Simulation summary

Cd3 Se4 (space group C2/m, No. 12) by PBEsol => average distance from the Cd site to its first coordination shell 3.030 angstrom
As1 B3 O6 (space group C2, No. 5), +3% [001] uniaxial strain, lateral dimensions fixed by LDA => calculated bandgap energy 4.31 eV
Fe1 Ni1 (space group C2/m, No. 12), +1.5% equibiaxial strain in (100) by PBEsol => net spin moment 1.65 μB per atom; vs experimental value: unstrained Fe0.5Ni0.5 (alloy, Fm-3m): saturation moment per atom 1.69 μB (experimental value quoted from Swartzendruber et al.)
Ge1 O8 Si1 Zr2 (space group Pmm2, No. 25), at 1 gigapascals by PBE+D3(BJ) => distance from zirconium to the furthest atom in its first coordination sphere 2.013 angstrom, volume strain εV -1.276 %
C2 Hf1 P2 Ta3 (space group P3m1, No. 156) by PBE => near-Fermi-level density of states (DOS, window half-width ≈ 0.2 eV) 0.657 states/eV per atom
FeSb2 (space group Pa-3) by PET-OMat-S (machine-learned potential) => volume 22.1 A^3/atom; vs experimental value: FeSb2 (Pnnm): volume 20.32 Å³/atom (diffraction)
ordered Mg0.5Zn0.5O (space group P3m1, No. 156), -1.5% equibiaxial strain in (0001) by LDA => calculated bandgap energy 1.60 eV; vs experimental value: Mg0.5Zn0.5O (alloy, P63mc): band gap 4.5 eV (film)
As2 Cr1 Ni1 Se6 (space group C2, No. 5), at 4 gigapascals by PBE => near-Fermi-level density of states (DOS, window half-width ≈ 0.2 eV) 0.284 states/eV per atom, spin polarisation in the vicinity of the Fermi level -2.41 %, maximum atom-resolved spin moment 2.366 Bohr magnetons
As1 Na1 Ti1 (space group P4/nmm, No. 129) by PBEsol => calculated bandgap energy 0.00 eV
chalcopyrite magnesium silicon phosphide (space group I-42d, No. 122) by PBEsol => cell length a 5.735 angstrom, lattice parameter c 10.08 angstrom, theoretical density 2.292 g/cm^3, mean nearest-neighbour (NN) spacing 2.322 angstrom, shortest P–neighbor distance in the first coordination shell 2.249 angstrom, distance from phosphorus to the furthest atom in its first coordination sphere 2.249 angstrom; vs experimental value: a = 5.718 Å (chalcopyrite, 298 K), density 2.296 g/cm³ (chalcopyrite, X-ray)
TiW2AlCo8 (space group P3m1) by SevenNet-l3i5 (machine-learned potential) => elastic modulus C44 39.67 GPa
3R-tungsten disulfide, (0001) plane strained biaxially by -4.5%, remaining dimensions unchanged by PBE0@PBE => calculated bandgap energy 1.99 eV; vs experimental value: unstrained WS2 (3R, R3m): optical gap 2.07 eV